Task: estimate the linear response in r2SCAN result for Al₂Ag₃K [Cmcm].
Answer: electron-phonon coupling constant λ 0.22

Task: estimate the DFT-r2SCAN result for the (001) surface of Ni3Pt2B2 [C2/m] (no spin).
Answer: surface energy 1.76 J m⁻²

Task: estimate the anisotropic Eliashberg theory in r2SCAN result for Ti₁₀Ge₃As₃ [P6̄2m].
Answer: anisotropic Eliashberg T_c (r2SCAN, with any spin-orbit correction) 0.3 K

Task: estimate the isotropic Eliashberg theory in r2SCAN result for NbGe2 [P6222].
Answer: T_c obtained from the isotropic Eliashberg equations with the r²SCAN functional 5.8 K
Experimentally, it has a superconducting temperature of 2 K (roughly, by heat capacity, on a single crystal).

Q: What does Boltzmann equation in r2SCAN give for Zn₂CdS₃ [Cc]?
A: The ratio of coherence conductivity κ_c to total lattice thermal conductivity κ_L at 300 K (BTE with the r2SCAN functional) is 1.25 %, the κ_L,max/κ_L,min (r2SCAN, 300 K) is 1.14, the smallest principal value of the lattice thermal conductivity tensor at 300 K calculated with the r²SCAN functional is 9.83 W m-1 K-1, the mean fractional phonon linewidth ⟨Γ/ω⟩ at T = 300 K from r²SCAN is 1.4 % and the average lattice thermal conductivity at 300 K from the Boltzmann transport equation with r2SCAN is 10.47 W m-1 K-1.

Task: estimate the r2SCANh result for Ni₇Na₂O₁₄ [P1̄].
Answer: site magnetic moment (max.) 0.87 μ_B, net magnetization 0.00 T and lowest energy among non-FM spin configurations, referenced to FM -3 meV per magnetic atom

Q: What does r2SCAN, from the optical spectrum give for RhSc₆Te₂ [P6̄2m]?
A: The plasma frequency of the conduction electrons is 2.00 eV.

Q: What does r2SCAN+rVV10 give for Sc2CoAgSn2 [P3m1]?
A: The density is 6.92 g/cm³, the energy above the convex hull of competing phases is 41 meV per atom, the cohesive energy (E_coh) is 4.39 eV per atom and the total DOS at the Fermi energy is 0.52 per eV per atom.

Task: estimate the DFT-r2SCAN result for AlGa₃U₂ [P6₃/mmc].
Answer: principal plasma energy ratio ħω_p,mid/ħω_p,max 0.89, planar-surface α_s 40 %, T_vis (daylight, 10 nm thick film) 15.5 %, −Re(ε)/Im(ε) at a wavelength of 555 nm 0.06, reflectivity R(λ = 555 nm) 60 % and polarization contrast in reflectance at 555 nm 0 points

Q: What does DFT-r2SCAN give for Y₂O₄ [C2/m]?
A: The κ_ph,a (600 K, r2SCAN BTE) is 8.27 W m-1 K-1, the r2SCAN lattice thermal conductivity κ_L in the b direction at 600 K from the phonon Boltzmann equation is 8.40 W m-1 K-1, the c-axis κ_lat at 600 K from first-principles Boltzmann transport (r²SCAN) is 7.29 W m-1 K-1, the phonon MFP at 50% of cumulative κ_L at 600 K from the Boltzmann transport equation with r2SCAN is 17.6 nm, the isotropic average of the lattice thermal conductivity tensor at 600 K without isotopic disorder (phonon Boltzmann equation, r2SCAN meta-GGA) is 8.03 W m-1 K-1 and the four-phonon scattering fraction for heat-carrying modes at 600 K from the Boltzmann transport equation with r2SCAN is 7.1 %.

Task: estimate the DFT-r2SCAN result for Ti₂PbO₆ [C2/m].
Answer: κ_ph,a (300 K, r2SCAN BTE) 4.90 W m-1 K-1, r2SCAN lattice thermal conductivity κ_L in the b direction at 300 K from the phonon Boltzmann equation 7.16 W m-1 K-1, c-axis κ_lat at 300 K from first-principles Boltzmann transport (r²SCAN) 5.16 W m-1 K-1, phonon MFP at 50% of cumulative κ_L at 300 K from the Boltzmann transport equation with r2SCAN 21.9 nm, isotropic average of the lattice thermal conductivity tensor at 300 K without isotopic disorder (phonon Boltzmann equation, r2SCAN meta-GGA) 5.72 W m-1 K-1 and four-phonon scattering fraction for heat-carrying modes at 300 K from the Boltzmann transport equation with r2SCAN 6.3 %

Task: estimate the DFT-HSE06 result for Y₂NS [R3̄m].
Answer: phonon MFP at 50% of cumulative κ_L at 300 K from the HSE06 Boltzmann transport equation 63.9 nm and τ_4ph⁻¹/τ_tot⁻¹ for heat-carrying phonons at T = 300 K (HSE06, Boltzmann equation) 9.2 %